* Ca₂SrO₃ in Immm, No. 71: r2SCAN+D4 atomic volume 15.7 Å³/atom
* AlIn₂Hf in I-4m2, No. 119: DFT-PBEsol atomic volume 20.0 Å³/atom
* TaPd2 in Immm, +2.4% biaxial strain in the (001) plane: optPBE-vdW atomic volume 16.5 Å³/atom; vs lab value: unstrained TaPd2 (Immm): volume = 15.36 Å³/atom (diffraction)
* Ba2HfZrO6 in Fm-3m: DFT-PBEsol atomic volume 14.5 Å³/atom
* WZr₃Ti₂C₃ in P3m1, No. 156: DFT-PBEsol atomic volume 14.7 Å³/atom
* beta-dimagnesium silicide, +2% uniaxial strain along [111]: vdW-DF-C09 atomic volume 21.8 Å³/atom; vs lab value: unstrained Mg2Si (Fm-3m): volume = 21.22 Å³/atom (diffraction)
* TaScN₂O in Ima2, No. 46: SevenNet-0 (machine-learned potential) (remark: doubtful) atomic volume 11.9 Å³/atom
* zirconium monocarbide in P6/mmm, No. 191: OFR2 atomic volume 13.5 Å³/atom; vs lab value: ZrC (Fm-3m): volume = 12.98 Å³/atom (298 K, diffraction)
* BaCu3O4 in Cmmm, +2% biaxial strain in the (010) plane: DFT-r2SCAN atomic volume 15.4 Å³/atom; vs lab value: unstrained BaCu3O4 (Cmmm): volume = 14.97 Å³/atom (diffraction)
* La2PtPdP2 in P-6m2, -1% biaxial strain in the (0001) plane: SOGGA atomic volume 20.0 Å³/atom
* Zn₂HgCd₃Te₆ in P3m1, No. 156: DFT-PBEsol atomic volume 32.1 Å³/atom
* CaGa3Al4 in P4/mmm: vdW-DF-cx atomic volume 19.8 Å³/atom
* Cd2STe in R3m: DFT-PBEsol atomic volume 29.2 Å³/atom
* ordered Hf₀.₈Zr₀.₂ in I4/m, No. 87: HISS atomic volume 23.2 Å³/atom
* LiThNS in R-3m: DFT-PBEsol atomic volume 17.4 Å³/atom
* OsTi₃ in Immm, No. 71: DFT (LDA) atomic volume 14.9 Å³/atom
* Sb₄O₂S₂TeSe in Cm, No. 8: r2SCAN+D3(BJ) atomic volume 23.9 Å³/atom
* AlCs₂Br₅ in P4/mmm, No. 123: DFT-PBEsol atomic volume 37.1 Å³/atom
* KNaZn2P2 in P4mm: DFT (LDA) atomic volume 19.6 Å³/atom
* ordered Mo₀.₅W₀.₅Co₃ in Cmmm, No. 65: PET-OMat-S (machine-learned potential) atomic volume 11.7 Å³/atom
* Pb₄SrBaTe₆ in C2/m, No. 12, -2.4% uniaxial strain along [010]: rev-vdW-DF2 atomic volume 37.2 Å³/atom
* 2H-TaS2 in P63/mmc, +1.5% biaxial strain in the (0001) plane: HSE06+D3(BJ) atomic volume 18.5 Å³/atom; vs lab value: unstrained TaS2 (P63/mmc): volume = 19.18 Å³/atom (diffraction)
* YGeS in P4/nmm, No. 129: rev-vdW-DF2 atomic volume 21.0 Å³/atom
* TiAu2In in Fm-3m: DFT-PBEsol atomic volume 17.6 Å³/atom; vs lab value: volume = 17.38 Å³/atom (diffraction)
* MgSrO₄ in C2, No. 5: vdW-DF2 atomic volume 13.1 Å³/atom
* TaZrCo₄Si₄ in Cmmm, No. 65: MS-B86bl atomic volume 12.9 Å³/atom
* Sn₂Mg in C2/c, No. 15: DFT-r2SCAN atomic volume 24.9 Å³/atom
* rock-salt ScN in Fm-3m, +3% biaxial strain in the (110) plane: DFT-r2SCAN atomic volume 11.9 Å³/atom; vs lab value: unstrained ScN (Fm-3m): volume = 11.46 Å³/atom (diffraction)
* In₃NaP₂Se₂ in P-4m2, No. 115: DFT (LDA) atomic volume 26.8 Å³/atom
* Ge₆SiC in P3m1, No. 156, +1.5% biaxial strain in the (0001) plane: DFT-r2SCAN atomic volume 20.2 Å³/atom
* fluorite-type MgF2 in Fm-3m: DFT-r2SCAN atomic volume 9.8 Å³/atom; vs lab value: MgF2 (P42/mnm): volume = 10.88 Å³/atom (diffraction)
* AuAg₂Pt in P4/mmm, No. 123: DFT-HSE06 atomic volume 16.8 Å³/atom